r²SCAN+rVV10 gives Mn₂Se₃ (space group No. 166) an absorption of a small sphere in water (400 to 700 nm) of 24 μm²/μm³ and an absorption of a small sphere in water (700 to 1350 nm) of 9.2 μm²/μm³.

r²SCAN+U predicts that Zn₃Ni₄Sb₂O₁₂ (space group No. 15) has a mean electron effective mass of 0.32 m_e.

r2SCAN predicts that Sc₃Ni₂IrSn₃ (space group No. 189) has a volume of 18.2 Å³/atom.

r²SCAN+U predicts that ThU8O18 (space group P-1) has a mean Bader basin volume (Th) of 17.0 Å³, a mean Bader basin volume (U) of 16.2 Å³ and a mean Bader basin volume (O) of 12.6 Å³.

r2SCAN predicts that Zr₄CBi₂N (space group No. 164) has a calculated band gap of 0.00 eV.

r²SCAN+U gives KZn2NpCl8 (space group R-3) a field gradient Vzz (K) of 0.65 ×10²¹ V/m², a field gradient's asymmetry (K) of 0.00, a quadrupole coupling size (K) of 0.943 MHz, a highest NQR line (K) of 0.471 MHz, a field gradient Vzz (Zn) of -4.92 ×10²¹ V/m² and a field gradient's asymmetry (Zn) of 0.00.

r2SCAN gives Ni₅Pt₇ (space group No. 25) a calculated band gap with spin-orbit coupling of 0.00 eV.

r2SCAN predicts that Sr2Cu3SnGe4 (space group P-4m2) has a reflectance (450 nm) of 50 %, a reflectance (550 nm) of 49 %, a reflectance (633 nm) of 52 % and a reflectance (650 nm) of 53 %.

r2SCAN gives La2Mo2Ge2C (space group C2/m) a plasma frequency of 2.25 eV, a rms Fermi velocity of 3.87 ×10⁵ m/s, a resistivity times mean free path of 40.4 ×10⁻¹⁶ Ω m², a lowest plasma frequency of 2.11 eV, a highest plasma frequency of 2.40 eV and a resistivity times mean free path along best axis of 36.5 ×10⁻¹⁶ Ω m².

r2SCAN gives ordered Hf₀.₅Ti₀.₅Pt (space group No. 38) a formation energy of -1.08 eV/atom.

HSE06 gives CuZn₂(AsO₄)₂ (space group No. 2) a sizes of the largest moments within atomic spheres (Cu) of 0.76 μB.

r2SCAN gives Zr₂VPd (space group No. 123) a permittivity at 633 nm (ε1) of -0.01 and a permittivity at 633 nm (ε2) of 24.

r2SCAN predicts that Rh₂Al (space group No. 62) has a width of hyperbolic range of 0.00 eV and a mean interband ε2 from 800 to 2500 nm of 55.

r2SCAN predicts that La₂MnPt₄Si₃ (space group No. 115) has a mean Bader charge (La) of 1.64 e, a mean Bader charge (Mn) of 0.79 e, a mean Bader charge (Pt) of -1.49 e and a mean Bader charge (Si) of 0.63 e.

r²SCAN+U shifted to the HSE06 gap predicts that La2NiGeO6 (space group P21/c) has an onset of direct absorption at 1 per μm of 5.17 eV, a calculated onset above band gap of 0.41 eV, an onset of direct absorption at 10 per μm of 5.77 eV, a direct absorption at 589 nm of 0.00 per μm and an efficiency of an ideal solar cell 0.5 μm thick by direct absorption of 0.0 %.

r²SCAN+U+rVV10 gives CrSn₂F₆ (space group No. 15) an electrons per atom (filled shells, Cr 3d) of 4.3, a band centre from the valence band top (filled shells, Cr 3d) of -1.56 eV, an electrons per atom (filled shells, Sn 5s) of 1.7, a band centre from the valence band top (filled shells, Sn 5s) of -5.01 eV, an electrons per atom (filled shells, Sn 5p) of 0.9 and a band centre from the valence band top (filled shells, Sn 5p) of -5.33 eV.

r²SCAN+U+rVV10 shifted to the HSE06 gap gives V₆O₅F₁₉ (space group No. 1) a refractive index at 589 nm (at 40° from a) of 1.84, a refractive index at 589 nm (perpendicular to the ab plane) of 1.90 and a refractive index at 589 nm (at 39° from b) of 1.93.

r2SCAN gives HfZrNi (space group No. 46) an interband ε2 (3 eV) of 13 and an interband ε2 (5 eV) of 6.6.

r2SCAN gives TiFeSi₂ (space group No. 55) a reflectance (450 nm) of 46 %, a reflectance (550 nm) of 48 %, a reflectance (633 nm) of 49 % and a reflectance (650 nm) of 49 %.

r²SCAN+U predicts that Rb2PuO2F4 (space group C2/m) has a calculated least direct gap of 2.40 eV and a calculated band gap with spin-orbit coupling of 2.28 eV.

r2SCAN predicts that CaPdSb (space group No. 62) has an elastic constant (C44) of 42.9 GPa, an elastic constant (C55) of 33.9 GPa and an elastic constant (C66) of 28.8 GPa.

r2SCAN predicts that LuScCoSi₂ (space group No. 12) has a magnetisation of 0.065 T and a spin polarisation at Fermi level of 32 %.

r2SCAN predicts that DyMn₁₂ (space group No. 119) has a volume of 15.9 Å³/atom. In the lab, DyMn12 (I4/mmm) shows a volume of 13.76 Å³/atom (diffraction).

r2SCAN gives Au₆SnBi (space group No. 25) an interband ε2 (3 eV) of 11 and an interband ε2 (5 eV) of 5.2.